Within PET-MAD-S 1.6 (machine-learned potential), B1 SiC (+2% biaxial strain in the (001) plane) (remark: without LO-TO splitting) is found to have a highest Γ-point phonon frequency of 496 cm-1. As measured, unstrained SiC (3-layer polytype, F-43m) has a highest zone-centre phonon of 795 cm⁻¹ (Raman). Within PET-OMat-S (machine-learned potential), TlAlPAs in Pmm2 (on the lattice of InAlPAs) (remark: without LO-TO splitting) is found to have a highest Γ-point phonon frequency of 407 cm-1. Within GGA-PBEsol, ε-FeSi in P213 (+1.6% biaxial strain in the (001) plane) (remark: without LO-TO splitting) is found to have a highest Γ-point phonon frequency of 472 cm-1. In the lab, unstrained FeSi (cubic B20, P213) shows a highest zone-centre phonon of 436 cm⁻¹ (Raman scattering). Within RPBE+D4, β-GaN (remark: without LO-TO splitting) is found to have a highest Γ-point phonon frequency of 553 cm-1. Experimentally, it has a highest zone-centre phonon of 552 cm⁻¹. Within LDA, B2NP in R3m (-2% biaxial strain in the (0001) plane) (remark: without LO-TO splitting) is found to have a highest Γ-point phonon frequency of 1041 cm-1. Within MACE-MPA-0 (machine-learned potential), PbNbO3 in Pm-3m (remark: without LO-TO splitting) is found to have a highest Γ-point phonon frequency of 409 cm-1. L12 MgAg3 (+1% biaxial strain in the (001) plane) was studied in MACE-MPA-0 (machine-learned potential) (remark: without LO-TO splitting), where its highest Γ-point phonon frequency equals 195 cm-1. Within SevenNet-l3i5 (machine-learned potential), Sc2MgO4 in R3m (remark: without LO-TO splitting) is found to have a highest Γ-point phonon frequency of 614 cm-1. Within SevenNet-l3i5 (machine-learned potential), NaCu3O2 in R-3m (remark: without LO-TO splitting) is found to have a highest Γ-point phonon frequency of 545 cm-1. Within PET-MAD-S 1.6 (machine-learned potential), ScInN2 in P-3m1 (remark: without LO-TO splitting) is found to have a highest Γ-point phonon frequency of 632 cm-1. Within Stillinger-Weber (force field), wurtzite ZnS in P63mc (+1.5% uniaxial strain along [0001]) (remark: without LO-TO splitting) is found to have a highest Γ-point phonon frequency of 473 cm-1. Measurements on unstrained ZnS (F-43m) find a highest zone-centre phonon of 277.5 cm⁻¹ (16 K, Raman scattering). MoCo3 in Pm-3m (on the lattice of TaCo3) was studied in SevenNet-0 (machine-learned potential) (remark: without LO-TO splitting), where its highest Γ-point phonon frequency equals 210 cm-1. K2GaBO4 in F-43m (at 7.5 GPa) was studied in PET-OMAD-S (machine-learned potential) (remark: without LO-TO splitting), where its highest Γ-point phonon frequency equals 1099 cm-1. Within GGA-PBE, chalcopyrite AgAlTe2 (+2.25% biaxial strain in the (001) plane) (remark: without LO-TO splitting) is found to have a highest Γ-point phonon frequency of 298 cm-1. Within optB88-vdW, beta-brass (CuZn) (remark: without LO-TO splitting) is found to have a highest Γ-point phonon frequency of 185 cm-1. YPd2Si2 in I4/mmm was studied in GGA-PBEsol (remark: without LO-TO splitting), where its highest Γ-point phonon frequency equals 453 cm-1. Within r²SCAN, ScAl3C3 in P63/mmc (+1% uniaxial strain along [0001], other dimensions held) (remark: without LO-TO splitting) is found to have a highest Γ-point phonon frequency of 806 cm-1. cubic Ag2O in Pn-3m was studied in PBE+D3 (remark: without LO-TO splitting), where its highest Γ-point phonon frequency equals 523 cm-1. Experimentally, it has a highest zone-centre phonon of 540 cm⁻¹ (powder, 300 K, far-infrared absorption). Cd5SeTe4 in R3m was studied in Stillinger-Weber (force field) (remark: without LO-TO splitting), where its highest Γ-point phonon frequency equals 234 cm-1. Within SevenNet-l3i5 (machine-learned potential), Ca3In2 in P4/mbm (on the lattice of Ca3Hg2) (remark: without LO-TO splitting) is found to have a highest Γ-point phonon frequency of 157 cm-1. Within GGA-PBE, rhombohedral ScF3 in R-3c (on the lattice of InF3) (remark: without LO-TO splitting) is found to have a highest Γ-point phonon frequency of 610 cm-1. When unstrained ScF3 (Pm-3m) is measured, the highest zone-centre phonon is 520 cm⁻¹ (powder, infrared absorption band). Within MACE-MPA-0 (machine-learned potential), VW3Ge4Si4 in Imm2 (remark: without LO-TO splitting) is found to have a highest Γ-point phonon frequency of 309 cm-1. Within PET-MAD-S 1.6 (machine-learned potential), Ga3AlPBi3 in Cm (remark: without LO-TO splitting) is found to have a highest Γ-point phonon frequency of 391 cm-1. Within PET-MAD-S 1.6 (machine-learned potential), Li3SnC2 in Imm2 (remark: without LO-TO splitting) is found to have a highest Γ-point phonon frequency of 1904 cm-1. CdZnSeTe in R3m was studied in MACE-MPA-0 (machine-learned potential) (remark: without LO-TO splitting), where its highest Γ-point phonon frequency equals 163 cm-1. GaP (-2% uniaxial strain along [110]) was studied in PBE+D3 (remark: without LO-TO splitting), where its highest Γ-point phonon frequency equals 358 cm-1. In the lab, unstrained GaP (zincblende, F-43m) shows a highest zone-centre phonon of 365 cm⁻¹ (quoted experimental phonon frequency). Within MACE-MPA-0 (machine-learned potential), BaMn2SbBi in P3m1 (remark: without LO-TO splitting) is found to have a highest Γ-point phonon frequency of 145 cm-1. B2 PdTi in Pm-3m was studied in PET-OMat-S (machine-learned potential) (remark: without LO-TO splitting), where its highest Γ-point phonon frequency equals 166 cm-1. CuPO2H2 in C2/m was studied in MACE-MPA-0+D3(BJ) (machine-learned potential) (remark: without LO-TO splitting), where its highest Γ-point phonon frequency equals 2301 cm-1. Within r²SCAN, BSbO4 in I41/amd (remark: without LO-TO splitting) is found to have a highest Γ-point phonon frequency of 975 cm-1. Within GGA-PBE, GaAl2PAs2 in P3m1 (-0.75% uniaxial strain along [0001]) (remark: without LO-TO splitting) is found to have a highest Γ-point phonon frequency of 398 cm-1. Within GGA-PBEsol, Pb2ZrTiO6 in P4/mmm (remark: without LO-TO splitting) is found to have a highest Γ-point phonon frequency of 741 cm-1.